Computed values

Calculations on Hf1 O4 Pb1 (Cmmm) with MACE-MPA-0 (machine-learned potential) yield a formation enthalpy of -2.3 eV atom⁻¹. Calculations on ε-Ag3Sn (Pmmn) (+1.5% biaxial strain in the (010) plane) with PBE yield a theoretical energy band gap of 0.0 eV. Experimentally, unstrained Ag3Sn (Pmmn) has a band gap of 0 eV (a metal, no gap). With LDA, we obtain for C54-TiSi₂ ([100] axis strained uniaxially by +2.4%) a cell length a of 4.848 Å, a lattice parameter b of 8.121 Å, a lattice parameter c of 8.407 Å, a density ρ of 4.175 g/cm³, a mean nearest-neighbour (NN) spacing of 2.515 Å and a minimum first-shell distance around Si of 2.511 Å. When TiSi2 (Fddd) is measured, a = 4.8, b = 8.27, c = 8.55 Å (quoted from Rosenkranz and Frommeyer, on the paper's own axes). When unstrained TiSi2 (orthorhombic, Fddd) is measured, the density is 4 g/cm³. Calculations on Cd1 Ga1 In1 Se4 (I4̄) with GLLB-SC yield a me* of 0.15 m₀. Calculations on CrNiAs (P-62m) with PBEsol yield a N(E) within ~0.2 eV of EF of 0.558 states/eV per atom, a near-EF spin polarization of 49.09 % and a maximum local spin moment of 2.721 μB. As measured, it has an ordered moment of 1.25 μB (powder, for Cr, neutron diffraction). With PBEsol, we obtain for Ca1 O6 Sr1 Ti2 (Amm2) (lattice fixed to that of CaSrZr₂O₆) a theoretical energy band gap of 2.5 eV. Calculations on Al1 Ga1 N1 P1 (Pmm2) with SevenNet-0 (machine-learned potential) (remark: without LO-TO splitting) yield a highest optical phonon frequency at Γ of 527 1/cm. Calculations on an ultrathin sheet of Mo1 Te2 (+1.2% equibiaxial in-plane strain) with LDA yield an E(ε) − E(0) of 3.354 meV per atom and an average in-plane stress (tensile positive) of 1.324 N/m. Calculations on Ir1 Re3 (I4/mmm) with PBEsol yield a theoretical energy band gap of 0.0 eV. With PBE, we obtain for N7 Nb1 Ti6 (R3̄m) a cell length a of 3.015 Å, a lattice parameter c of 52.03 Å, a density ρ of 5.814 g/cm³, a mean nearest-neighbour (NN) spacing of 2.129 Å, a minimum first-shell distance around N of 2.112 Å and a longest N bond length in the first coordination shell of 2.207 Å. Calculations on Li3 Ni1 O4 Rb2 (Ibam) with PBE+U yield a magnetic moment of 0.0 Bohr magnetons per atom. Calculations on Ba2AlTaO6 (Fm-3m) with SevenNet-l3i5 (machine-learned potential) (remark: without LO-TO splitting) yield a highest optical phonon frequency at Γ of 744 1/cm. Calculations on Al4 As3 P1 (Pmm2) (+3% biaxial strain parallel to (001)) with PBEsol (remark: doubtful) yield an average high-frequency dielectric constant of 9.501 and a long-wavelength index of refraction (isotropic average) of 3.082. Calculations on Hf1 S8 V2 W1 (P2/m) with PBEsol yield a theoretical energy band gap of 0.0 eV. With GFN1-xTB (tight binding), we obtain for an ultrathin sheet of S1 Se1 Ti1 a mean 2D Young's modulus of 40.99 N/m. With PBE, we obtain for an ultrathin sheet of Mo1 S2 (ΔL/L0 = +1.6% along the in-plane direction orthogonal to a shortest lattice vector, other dimensions clamped) a theoretical energy band gap of 1.5 eV. Calculations on Co3 Cu1 (P6̄m2) with PBE yield a N(E) within ~0.2 eV of EF of 1.017 states/eV per atom, an average Fermi velocity of 2.784 10⁵ m/s, a near-EF spin polarization of -69.33 % and a maximum local spin moment of 1.732 μB. Calculations on C2 Ge3 Si4 Sn1 (Cm) with PBEsol yield a N(E) within ~0.2 eV of EF of 0.067 states/eV per atom. With AM05, we obtain for AuGaSeTe (R3m) (-0.5% biaxial strain in the (0001) plane) a N(E) within ~0.2 eV of EF of 0.181 states/eV per atom, an average Fermi velocity of 3.514 10⁵ m/s, an E(ε) − E(0) of 0.546 meV per atom and a mean biaxial stress (tension positive) of -0.616 GPa. Calculations on Al3As2Bi (P3m1) with PBE yield a mean atomic volume of 27 Å^3/atom. With PBE, we obtain for Li8 O1 Te3 (Pm3̄m) a mh* (harmonic average over directions) of 0.632 m₀. Calculations on Au1 Ni1 Sn8 (C222) (+1% biaxial strain parallel to (001)) with PBE yield a mean atomic volume of 26 Å^3/atom. Calculations on Al1 B1 C2 Na2 (P6̄m2) with LDA (remark: doubtful) yield a lowest ω_opt(Γ) (< 0 if imaginary) of 120.1 1/cm. With LDA, we obtain for O2 Se1 Sr1 V1 (P4/mmm) a formation enthalpy of -2.1 eV atom⁻¹. Calculations on Mo (Im-3m) with EAM (force field) yield a mean atomic volume of 16 Å^3/atom. When it is measured, the volume is 15.57 Å³/atom (diffraction). Calculations on Ga1 In2 N4 Sc1 (Cm) (-1% biaxial strain parallel to (001)) with LDA yield a me* of 0.16 m₀. Calculations on C2 Si1 Ti1 (R3m) with PBEsol yield a static dielectric constant κ of 20. With LDA, we obtain for β-GaAlO₃ (shear strain of +4.5% between the [001] and [010] directions) a me* of 0.34 m₀. With HSE06@PBE, we obtain for Al1 Ga1 Hf1 Mo1 O8 (Cm) (+1.2% biaxial strain parallel to (010)) a theoretical lowest direct bandgap of 3.792 eV. Calculations on Mg7 Ti1 (P6̄m2) (+1.5% biaxial strain parallel to (0001)) with SCAN yield a N(E) within ~0.2 eV of EF of 0.437 states/eV per atom, a near-EF spin polarization of 16.95 % and a maximum local spin moment of 1.419 μB. Calculations on Ca1 O6 Pb1 Zr2 (Amm2) with LAK (remark: doubtful: it includes the strain energy of another functional's geometry) yield a ΔE relative to P4/mmm of -72.69 meV per atom. Calculations on Ba4 O10 Ti3 (Cmce) (under 3 GPa) with r2SCAN yield a longest Ba bond length in the first coordination shell of 2.844 Å and a volume strain εV of -2.255 %.